crystal & symmetry & case & method & remark & result & expt. \\
\hline
ScInN$_{2}$(10$\bar{1}$0) surface & R$\bar{3}$m & film thickness 3.7 Å & DFT-PBEsol & - & IP 4.44 eV & - \\
cesium nickel chloride & P6$_{3}$/mmc & - & DFT-PBE & - & theoretical maximum gap around the Fermi energy 2.481 eV; theoretical gap between the highest occupied and lowest unoccupied levels 1.322 eV & optical gap = 3.51 eV (powder, diffuse reflectance) \\
La$_{2}$FeAlO$_{6}$ & R$\bar{3}$ & Hg on the Al site (Hg$_{Al}$), on 1 of 4 sublattice sites & DFT-PBEsol & doubtful & ΔE$_{sub}$ 8.47 eV & - \\
YPtSb & F-43m & - & DFT-PBEsol & - & lattice parameter a 6.530 angstrom; ρ 9.679 g/cc; ⟨d$_{NN}$⟩ 2.828 angstrom; minimum atomic pair distance r$_{min}$ 2.828 angstrom & a = 6.538 Å (MgAgAs type) \\
nickel monosilicide(100) surface & Pmmn & film thickness 17.7 Å & optB88-vdW & - & E$_{vac}$ − E$_{F}$ 4.87 eV & NiSi (Pnma): work function = 4.82 eV \\
Mo2Se3Te & P3m1 & Sc substituting for Mo (next to 3 Se and 3 Te), 1 in 8 & r2SCAN+D3(BJ) & - & lattice parameter a 3.381 angstrom; c lattice constant 13.28 angstrom; ⟨d⟩ from the doped site to its 6 NNs 2.724 angstrom; change in cell volume per atom 1.438 % & - \\
AlHfZrNbO$_{8}$ & I$\bar{4}$ & - & DFT-r2SCAN & - & heat of formation -3.47 eV atom⁻¹ & - \\
TiCo2Mn & Fm-3m & (110) surface, 8.0 Å film & revPBE & doubtful & net magnetization 1.03 μB/atom & - \\
HfNbO4 & Pmmn & - & DFT (LDA) & doubtful: it includes the strain energy of another functional's geometry & heat of formation -3.36 eV atom⁻¹ & - \\
NaCl-type thorium mononitride(001) surface & - & film thickness 10.2 Å & DFT-r2SCAN & - & ⟨d$_{NN}$⟩ 2.399 angstrom; slab thickness between the outermost nuclei 7.619 angstrom; minimum atomic pair distance r$_{min}$ 2.303 angstrom & - \\
scheelite-type PbWO4 & I41/a & - & DFT-r2SCAN & - & m$_{e}$* 1.02 m_0 & - \\
zinc-blende InP & F-43m & (110) surface, 8.3 Å film & vdW-DF2 & - & IP 5.41 eV & ionisation energy = 5.85 eV ((110) face, photoemission) \\